Th6Mn23-type Yb6Fe23 (Fm-3m): theory against experiment

Volume: calculated: DFT (r2SCAN) 14.96 Å³/atom | experiment: 14.71 Å³/atom (diffraction)